Simulation summary

## Ga5AlP6 in P3m1
PET-OMat-S (machine-learned potential) results
atomic volume: 21 Å³ per atom

## Al3B5N8 in Imm2
rev-vdW-DF2 results
atomic volume: 10 Å³ per atom

## InGa2As3 in P3m1, (10-10) biaxial strain, ε = -0.8%
PET-MAD-S 1.6+D3(BJ) (machine-learned potential) results
atomic volume: 24 Å³ per atom

## KLiTa2O6 in Amm2
SevenNet-0 (machine-learned potential) results
atomic volume: 13 Å³ per atom

## ordered AlTa0.5Nb0.5O4 in Pnc2
DFT-PBEsol results
atomic volume: 10 Å³ per atom

## GdPtHgCd in F-43m
SevenNet-l3i5 (machine-learned potential) results
atomic volume: 22 Å³ per atom

## CaSO4 in F-43m, uniaxially strained by +1% along [111]
DFT-PBE results
atomic volume: 26 Å³ per atom
experiment: unstrained CaSO4 (Cmcm): volume = 12.72 Å³/atom (diffraction)

## MnFePt6 in P4/mmm
PET-OMat-S (machine-learned potential) results
atomic volume: 15 Å³ per atom

## YCuOS in Pmm2, (001) biaxial strain, ε = +0.8%
MACE-MPA-0 (machine-learned potential) results
atomic volume: 17 Å³ per atom

## InMnO3 in P63/mmc, -0.8% biaxial strain in the (0001) plane
DFT-PBEsol results
remark: not the ground state
atomic volume: 11 Å³ per atom

## ordered Sn0.5Ge0.5O2 in Cmmm, uniaxially strained by -1.2% along [010]
PET-OMat-S (machine-learned potential) results
atomic volume: 11 Å³ per atom

## Sc4IrCuAl2 in R-3m, (0001) biaxial strain, ε = +1%
DFT-PBE results
atomic volume: 18 Å³ per atom

## Ga3PAs2 in Cm, ordered, space group Cm
GFN1-xTB (tight binding) results
atomic volume: 23 Å³ per atom

## MoNi in P4/mmm, -0.8% biaxial strain in the (001) plane
DFT (LDA) results
atomic volume: 12 Å³ per atom

## rock-salt ZrN in Fm-3m, uniaxially strained by +1% along [001]
DFT-r2SCAN results
atomic volume: 12 Å³ per atom
experiment: unstrained ZrN (Fm-3m): volume = 11.99 Å³/atom (diffraction)

## B2 W0.5Mo0.5, uniaxially strained by -3% along [111]
EAM (force field) results
atomic volume: 16 Å³ per atom

## SnCdS2 in P4/mmm
DFT (LDA) results
atomic volume: 21 Å³ per atom

## NbMo3SSe7 in P3m1
PBE+D3(BJ) results
atomic volume: 20 Å³ per atom

## L10 NiFe in P4/mmm
PET-OMat-S (machine-learned potential) results
atomic volume: 11 Å³ per atom
experiment: volume = 11.49 Å³/atom (diffraction)

## ordered Ta0.5Nb0.5Mo in P2/m
revPBE results
atomic volume: 17 Å³ per atom

## NaZnGa8 in C2/m
DFT-PBEsol results
atomic volume: 19 Å³ per atom

## ordered W0.2Mo0.8As0.8P0.2 in Cm, (001) biaxial strain, ε = +1.6%
DFT (LDA) results
atomic volume: 16 Å³ per atom

## GeSi2N4 in P21/m, +1% biaxial strain in the (001) plane
DFT-PBE results
atomic volume: 11 Å³ per atom

## In4GaP4As in Cm, -2% biaxial strain in the (001) plane
DFT-PBEsol results
atomic volume: 24 Å³ per atom